First-principles data

With G0W0 from r2SCAN, we obtain for K2TeSe2 (space group Cmc21) (start: r²SCAN) a lowest direct QP gap from one-shot GW starting from r2SCAN of 1.78 eV and a minimum direct gap minus fundamental gap from G0W0 on top of r2SCAN of 0.09 eV.
Calculations on LaAgCdAs2 (space group P3m1) (start: r²SCAN) with G0W0 from r2SCAN yield a lowest direct QP gap from one-shot GW starting from r2SCAN of 0.82 eV and a minimum direct gap minus fundamental gap from G0W0 on top of r2SCAN of 0.00 eV.
In experiments on LaGaO3 (orthorhombic perovskite, Pnma), the band gap is 4.4 eV. Calculations on rhombohedral LaGaO3 (space group R-3c) with G0W0 from r2SCAN yield a lowest direct QP gap from one-shot GW starting from r2SCAN of 6.03 eV and a minimum direct gap minus fundamental gap from G0W0 on top of r2SCAN of 0.11 eV.
With G0W0 from r2SCAN, we obtain for Li2SiO3 (space group Cmc21) a lowest direct QP gap from one-shot GW starting from r2SCAN of 9.34 eV and a minimum direct gap minus fundamental gap from G0W0 on top of r2SCAN of 0.36 eV.
Calculations on BaSnS3 (space group Pnma) (start: r²SCAN) with G0W0 from r2SCAN yield a lowest direct QP gap from one-shot GW starting from r2SCAN of 2.20 eV and a minimum direct gap minus fundamental gap from G0W0 on top of r2SCAN of 0.23 eV.
Calculations on orthorhombic BeSiN2 with G0W0 from r2SCAN yield a lowest direct QP gap from one-shot GW starting from r2SCAN of 7.59 eV and a minimum direct gap minus fundamental gap from G0W0 on top of r2SCAN of 0.17 eV.
Calculations on Rb3NbO4 (space group Pmn21) with G0W0 from r2SCAN yield a lowest direct QP gap from one-shot GW starting from r2SCAN of 5.91 eV and a minimum direct gap minus fundamental gap from G0W0 on top of r2SCAN of 0.05 eV.
With G0W0 from r2SCAN, we obtain for WOBr4 (space group I4) a lowest direct QP gap from one-shot GW starting from r2SCAN of 2.31 eV and a minimum direct gap minus fundamental gap from G0W0 on top of r2SCAN of 0.00 eV.
Calculations on BaPtH4 (space group C2/c) (start: r²SCAN) with G0W0 from r2SCAN yield a lowest direct QP gap from one-shot GW starting from r2SCAN of 4.53 eV and a minimum direct gap minus fundamental gap from G0W0 on top of r2SCAN of 0.14 eV.
With G0W0 from r2SCAN, we obtain for Rb2MoO3(SeO3) (space group R3m) a lowest direct QP gap from one-shot GW starting from r2SCAN of 5.27 eV and a minimum direct gap minus fundamental gap from G0W0 on top of r2SCAN of 0.37 eV.
With G0W0 from r2SCAN, we obtain for RbBa(CO3)F (space group P-6m2) a lowest direct QP gap from one-shot GW starting from r2SCAN of 7.25 eV and a minimum direct gap minus fundamental gap from G0W0 on top of r2SCAN of 0.00 eV.
Calculations on KLi2PS4 (space group I-42m) with G0W0 from r2SCAN yield a lowest direct QP gap from one-shot GW starting from r2SCAN of 4.61 eV and a minimum direct gap minus fundamental gap from G0W0 on top of r2SCAN of 0.00 eV.
Calculations on Sn3TeSe5 (space group P31m) (start: r²SCAN) with G0W0 from r2SCAN yield a lowest direct QP gap from one-shot GW starting from r2SCAN of 1.38 eV and a minimum direct gap minus fundamental gap from G0W0 on top of r2SCAN of 0.27 eV.
With G0W0 from r2SCAN, we obtain for Ra2TiO4 (space group P21/c) (start: r²SCAN) a lowest direct QP gap from one-shot GW starting from r2SCAN of 5.94 eV and a minimum direct gap minus fundamental gap from G0W0 on top of r2SCAN of 0.12 eV.
With G0W0 from r2SCAN, we obtain for BaGaH5 (space group F-43m) (start: r²SCAN) a lowest direct QP gap from one-shot GW starting from r2SCAN of 4.40 eV and a minimum direct gap minus fundamental gap from G0W0 on top of r2SCAN of 0.09 eV.
When BaTiS3 (hexagonal room-temperature phase, P63cm) is measured, the band gap is 0.3 eV (300 K, scanning tunnelling spectroscopy). Calculations on BaTiS3 (space group P63mc) with G0W0 from r2SCAN yield a lowest direct QP gap from one-shot GW starting from r2SCAN of 0.86 eV and a minimum direct gap minus fundamental gap from G0W0 on top of r2SCAN of 0.00 eV.